BaSn₂ [P3̄m1] by r²SCAN => cell volume per atom 35.9 Å^3/atom; vs lab value: volume 34.65 Å³/atom (293 K, diffraction)
LuPdGa [Pnma] by r2SCAN+rVV10 => cell volume per atom 18.4 Å^3/atom
MgTi2N3 [Immm] by r²SCAN => cell volume per atom 9.6 Å^3/atom
hetaerolite (ZnMn₂O₄) by r²SCAN => cell volume per atom 10.8 Å^3/atom; vs lab value: volume 10.80 Å³/atom (diffraction)